Simulation summary

Within PBE+D3(BJ), β-titanium(III) bromide [No. 193] ((0001) biaxial strain, ε = +3.6%) is found to have a volume per atom of 29.3 A^3/atom. As measured, unstrained TiBr3 (R-3) has a volume of 28.21 Å³/atom (diffraction).